MgCdHfGeO6 [R3]
functional: SevenNet-0 (machine-learned potential)
remark: without LO-TO splitting
highest phonon wavenumber at q = 0 (without LO–TO splitting): 719 cm⁻¹

La2VOs2B2 [C2/c]
functional: GGA-PBE
cell length a: 17.02 Å
b lattice parameter: 6.051 Å
c-axis lattice parameter: 10.25 Å
∠(a, c) of the conventional cell: 116.1 °

Cd2HfZrO6 (cadmium hafnium zirconium oxide) [P4/mmm]
functional: SevenNet-0 (machine-learned potential)
lowest optical phonon frequency at Γ (imaginary shown as negative): -294.8 cm⁻¹

LiAgTaNbO6 [R3]
functional: HSE06@PBE
calculated band gap Eg: 4.09 eV

MgHgF4 (magnesium mercury fluoride) [Cmmm], -0.8% (100) biaxial strain
functional: GGA-PBE
maximum first-shell Mg–neighbour separation r_max: 2.068 Å
out-of-plane strain ε⊥ for the (100) orientation: 0.503 %

RuNi3Si8 (ruthenium nickel silicide) [Cmmm]
functional: GFN1-xTB (tight binding)
lowest optical phonon frequency at Γ (imaginary shown as negative): -99.62 cm⁻¹

Ge2SSe [R-3m]
functional: GGA-PBEsol
volume: 20.2 Å³ per atom

TiAgAl2 [Fm-3m]
functional: GGA-PBE
second-order elastic constant C12: 91.10 GPa
second-order elastic constant C44: 43.48 GPa
max. atomic spin moment ms: 0.537 Bohr magnetons
isotropically averaged Drude plasma energy: 3.732 eV
direction-averaged ρλ: 12.07 10⁻¹⁶ Ω m²
polycrystalline Poisson's ratio ν (Hill average): 0.403

HgZn3S4 (mercury zinc sulfide) [Cm]
functional: GGA-PBEsol
volume: 20.7 Å³ per atom

La2YAl3O9 (lanthanum yttrium aluminum oxide) [P-3m1]
functional: r2SCAN+rVV10
calculated band gap Eg: 3.74 eV

PbPtHfO4 (lead platinum hafnium oxide) [I4mm]
functional: rVV10
remark: doubtful
mh* (harmonic average over directions): 0.529 m_e

BaCaV2O6 (barium calcium vanadium oxide) [P-6m2]
functional: DFT-LDA
max. atomic spin moment ms: 0.225 Bohr magnetons

ZnSiN2 (zinc silicon nitride) [P3m1], 5 GPa
functional: GW (G0W0@PBE)
calculated minimum direct band gap: 2.206 eV

W4Re [R-3m]
functional: GGA-PBE
DOS within ~0.2 eV of EF: 0.657 states/eV per atom

In2Al3P2As3 [R3m]
functional: GFN1-xTB (tight binding)
second-order elastic constant C44: 4.48 GPa
polycrystalline Poisson's ratio ν (Hill average): 0.405
estimated Vickers hardness (empirical correlation): 1.964 GPa

CdO (cadmium(II) oxide) [P4_2/mnm]
functional: GGA-PBEsol
lowest optical phonon frequency at Γ (imaginary shown as negative): 24.52 cm⁻¹

SnGe [F-43m]
functional: PET-OMat-S (machine-learned potential)
bulk modulus B: 43 GPa

FeCoNi [I4mm]
functional: r2SCAN meta-GGA
magnetic moment: 1.79 μ_B/atom
experiment: Fe0.3333Co0.3333Ni0.3333 (alloy, Fm-3m): saturation moment per atom 1.7 μB (5 K, SQUID magnetometry)

ReIrCu2N6 (rhenium iridium copper nitride) [R-3], 4 GPa
functional: GGA-PBEsol
volumetric change: -1.525 %

alpha-cristobalite silicon dioxide
functional: GGA-PBE
calculated band gap Eg: 5.51 eV
experiment: SiO2 (phase not stated): band gap 9.0 eV (300 K)

TaNbP2 (tantalum niobium phosphide) [Imm2], uniaxial strain ∥ [010]: +4.5%, transverse dimensions constant
functional: DFT-LDA
E_strain: 32.38 meV atom⁻¹
uniaxial normal stress (compression negative): 14.72 GPa

GaAlO3 (gallium aluminum oxide) [Cm], -1% (001) biaxial strain
functional: mBJ
electron effective mass: 0.40 m_e

LiInO2 [P63/mmc], at 4 GPa
functional: PBE0@PBE
calculated band gap Eg: 4.06 eV
experiment: LiInO2 (I41/amd): optical gap 4.0 eV (from a Tauc plot, at an unstated temperature, by diffuse reflectance, on a powder)

rock-salt YSe [Fm-3m]
functional: GGA-PBEsol
volume: 23.0 Å³ per atom
experiment: volume 23.19 Å³/atom (diffraction)

In2AlN3 (indium aluminum nitride) [P3m1]
functional: GGA-PBEsol
volume: 13.8 Å³ per atom

Mg5ZnO6 (magnesium zinc oxide) [C2/m], -3.6% strain applied along the [100] axis
functional: HSE06@PBE
calculated band gap Eg: 5.58 eV

GeSc4Te7 [P-3m1]
functional: rev-vdW-DF2
remark: doubtful
c-axis lattice parameter: 23.77 Å

CaGa2P2 (calcium gallium phosphide) [P6_3/mmc], +0.8% (0001) biaxial strain
functional: GGA-PBE
out-of-plane strain ε⊥ for the (0001) orientation: -0.400 %

MgZnO2 (magnesium zinc oxide) [R-3m], -1% strain applied along the [0001] axis
functional: rigid-ion Morse (force field)
volume: 9.2 Å³ per atom

HfSnS4 (hafnium tin sulfide) [P-3m1], 1 GPa
functional: GLLB-SC
electron effective mass: 0.46 m_e

Cs3Cu8Se6 [C2/m]
functional: GGA-PBEsol
volume: 21.6 Å³ per atom
experiment: volume 22.98 Å³/atom (diffraction)

Li2TaNbO6 (lithium tantalum niobium oxide) [Fm-3m]
functional: GGA-PBEsol
lowest optical phonon frequency at Γ (imaginary shown as negative): -226.2 cm⁻¹